First-principles data

Q: What does r2SCAN+rVV10 give for LiMn4GaAs4 [I-42m, #121]?
A: The theoretical E_gap is 0.59 eV.

Q: What does DFT-HSE06 give for defect chalcopyrite HgAl2S4?
A: The theoretical E_gap is 3.22 eV.

Task: estimate the DFT-PBE result for TaMn2B4 [Immm].
Answer: theoretical E_gap 0.00 eV

Task: estimate the DFT-HSE06 result for ReO3-type AlF3.
Answer: theoretical E_gap 10.12 eV
In experiments on AlF3 (R-3c), the band gap is 11.0 eV (approximate value).

Task: estimate the DFT-HSE06 result for RbAc2AgPo4 [Cmcm].
Answer: theoretical E_gap 1.63 eV

Q: What does DFT-r2SCAN give for LiInF4 [I4_1/a, #88]?
A: The theoretical E_gap is 5.38 eV.

Q: What does DFT-HSE06 give for Pd3Se3SCl2 [Cm, #8]?
A: The theoretical E_gap is 1.07 eV.

Q: What does DFT-HSE06 give for Ba2YInSe5 [Cmc2_1, #36]?
A: The theoretical E_gap is 2.04 eV.
Experiment gives it a band gap of 2.31 eV (powder, diffuse reflectance).

Task: estimate the DFT-HSE06 result for Li6SiS4I2 [Cc, #9].
Answer: theoretical E_gap 4.38 eV

Task: estimate the DFT-HSE06 result for Cs3Sb2F9 [P-3m1, #164].
Answer: theoretical E_gap 3.94 eV

Q: What does DFT-r2SCAN give for Fe7RhN2 [Fm-3m, #225]?
A: The theoretical E_gap is 0.00 eV.

Task: estimate the DFT-HSE06 result for BaBe2O3 [P6/mmm, #191].
Answer: theoretical E_gap 3.53 eV